DFT results

Compound	Symmetry	Theory	Average volume per atom [Å³ per atom]	lab value
Se	P3₁21	rev-vdW-DF2	25.2	volume 27.10 Å³/atom (diffraction)
MgCdHg₃S₅	Imm2	r2SCAN	25.2	-
Pb₂STe	P4/mmm	PBEsol	29.9	-
BaCd₂Sb₂	P3̄m1	PET-OMAD-S (machine-learned potential)	31.4	-